Simulation summary

According to r²SCAN, the monoclinic Zn4AgNi (100) surface [C2/m] (thickness t = 4.3 Å) has a D(E) averaged from about 0.2 eV below to about 0.2 eV above EF of 0.526 states/eV per atom.
At the PBEsol level, a thin film exposing the (10-10) face of Pd3Ta (film thickness ca. 14 Å, Miller–Bravais indices {10-10} in the hexagonal parent, Pt substitution at the outermost Pd positions) shows a calculated band gap of 0.00 eV.
At the optB86b-vdW level, Al_Si in tetragonal RhLaMgSi2 [I-4m2] (1-in-10 replacement) shows a D(E) averaged from about 0.4 eV below to about 0.4 eV above EF of 0.570 states/eV per atom.
According to r²SCAN, Ta4VGe3 [I4/mcm] has a lattice parameter a of 10.06 Å, a c lattice constant of 5.005 Å, a D_calc of 13.02 g cm⁻³, an average nearest-neighbour interatomic distance of 2.606 Å and a closest atom–atom distance of 2.503 Å.
At the BLYP level, wurtzite ZnTe shows a calculated widest band gap in the vicinity of the Fermi level of 1.257 eV and a calculated E_gap (HOMO-LUMO) of 1.257 eV. Experimentally, ZnTe (P63mc) has a band gap of 2.3 eV (nanostructure, micro-photoluminescence of single nanowires at room temperature).
According to HSE06, Fe_Cr in cubic Cu3CrSe4 [P-43m] (1-in-4 replacement) has a total magnetization of the cell of 6 Bohr magnetons and a highest spin magnetic moment among all atomic sites of 3.520 Bohr magnetons.
According to HSE06, F_O (14-fold site) in orthorhombic La3SiN3O2 [Fmm2] (1-in-8 replacement) (remark: doubtful) has a total magnetization of the cell of 0.000 Bohr magnetons and a highest spin magnetic moment among all atomic sites of 0.001 Bohr magnetons.
According to HSEsol, a (110) film of Co2GaAl (about 8 Å thick) has a calculated band gap of 0.00 eV.